1. PbGeSi2N4O2 [P1]: HSE06 theoretical Eg (direct) 2.989 eV
2. AgIn [#187]: PBEsol formation enthalpy 0.00 eV/atom
3. InSe, sheet, +1% biaxial strain in its plane: PBE (remark: doubtful) harmonic average of the effective mass of holes over crystal directions 3.178 mₑ
4. NbMoSe3Te [#156], +2% (0001) biaxial strain: r²SCAN+D3(BJ) cell volume per atom 23.2 Å³ per atom
5. CoAl3 [Pm-3m], +3% uniaxial strain along [111]: CHGNet 0.3.0 (machine-learned potential) E_strained − E_unstrained 3.797 meV/atom, uniaxial stress (tension positive) 2.619 GPa
6. spinel CdCr2O4 [Fd-3m]: PBEsol (remark: doubtful) maximum local spin moment 2.414 Bohr magnetons
7. HgSiNAs [#156]: LDA cell volume per atom 18.0 Å³ per atom
8. MgCdZn2S4 [#156], -0.75% (0001) biaxial strain: PBEsol cell volume per atom 21.1 Å³ per atom
9. Ga2AlP2N [#156], -1% (11-20) biaxial strain: PBEsol out-of-plane strain ε⊥ for the (11-20) orientation 0.786 %
10. Sn3Si [#160]: TPSS cell volume per atom 31.8 Å³ per atom
11. TaVMoO8 [#8], 2.5 GPa: r2SCAN longest center-to-vertex distance in the O coordination polyhedron 2.102 Å, (V − V0)/V0 -1.625 %
12. MgCd2SnO4 [#38], [010] axis strained uniaxially by +2%: HSE06@PBE theoretical electronic band gap 1.25 eV
13. InGaAl2Sb4 [P1], P1 order with 54% unlike pairs: LAK (remark: doubtful: it includes the strain energy of another functional's geometry) formation enthalpy -0.25 eV/atom
14. Na4AlVO6 [F222]: LDA (remark: doubtful) harmonic average of the effective mass of holes over crystal directions 3.567 mₑ
15. MgZnO2 [#166], +2% (0001) biaxial strain: PBE electron effective mass 0.25 mₑ
16. GaP [P63/mmc]: PBEsol density of states within about 0.2 eV of the Fermi energy 0.363 states/eV per atom, ΔE relative to R-3m 258.6 meV/atom
17. LiRh [#187], -1% (0001) biaxial strain: SevenNet-l3i5 (machine-learned potential) (remark: without LO-TO splitting) highest phonon wavenumber at q = 0 (without LO–TO splitting) 350 cm^-1
18. Mn3FePd3Ni [Imm2], +3% uniaxial strain along [100]: r2SCAN (remark: not the ground state) total magnetic moment per atom 2.16 μB per atom
19. MgTaNbO6 [#102], +1.5% (001) biaxial strain: PBEsol E_strained − E_unstrained 4.702 meV/atom, mean in-plane stress (negative in compression) 4.681 GPa
20. VNbCP [#187]: PBEsol formation enthalpy -0.82 eV/atom
21. YAl2P [#180]: PET-OMat-S (machine-learned potential) (remark: without LO-TO splitting) highest phonon wavenumber at q = 0 (without LO–TO splitting) 446 cm^-1
22. Mo4SeTe7 [#156], [1-100] axis strained uniaxially by -1%: rev-vdW-DF2 harmonic average of the effective mass of holes over crystal directions 1.585 mₑ, E_strained − E_unstrained 1.008 meV/atom, uniaxial stress (tension positive) -1.216 GPa
23. LiCrAsI [P3m1]: revPBE (remark: without LO-TO splitting) highest phonon wavenumber at q = 0 (without LO–TO splitting) 319 cm^-1
24. Na2CrMnO4 [#15]: PBE+U total magnetic moment per atom 0.00 μB per atom
25. CuAu-ordered InGaSb2 [#115]: PET-OMAD-S (machine-learned potential) arithmetic mean of the Voigt and Reuss shear moduli 22.72 GPa, Young's modulus (Voigt–Reuss–Hill average) 57.87 GPa, ΔE relative to P3m1 -10.05 meV/atom, ν (Hill average) 0.274, calculated Vickers hardness (empirical relation) 3.430 GPa, polycrystalline longitudinal elastic wave velocity vl 3.596 km s⁻¹
26. In4N3F3 [C2]: PBEsol formation enthalpy -0.92 eV/atom
27. iron ditelluride (FeTe2) [#194]: revPBE total magnetic moment per atom 0.59 μB per atom
28. AlAg [C2/m]: PBE density of states within about 0.2 eV of the Fermi energy 0.368 states/eV per atom, average Fermi velocity 9.411 10⁵ m/s
29. CrAl2N3 [#59], same cell size and shape as TiAl2N3: PBEsol maximum local spin moment 2.434 Bohr magnetons
30. BiTaSe4 [#141]: PBE ρ 3.173 g/cm3, nearest-neighbor distance averaged over all atoms 2.488 Å, length of lattice vector a 14.43 Å, length of lattice vector c 7.098 Å, shortest interatomic distance involving Bi 2.825 Å
31. diantimony tritelluride (Sb2Te3) [#166], 1.5 GPa: CHGNet 0.3.0+D3(BJ) (machine-learned potential) (remark: without LO-TO splitting) highest phonon wavenumber at q = 0 (without LO–TO splitting) 131 cm^-1 [lab value: Sb2Te3 (rhombohedral, R-3m) at ambient pressure: highest zone-centre phonon = 165 cm⁻¹ (Raman spectroscopy)]
32. Pb3MgSnS5 [#107], +2% (100) biaxial strain: LDA cell volume per atom 23.8 Å³ per atom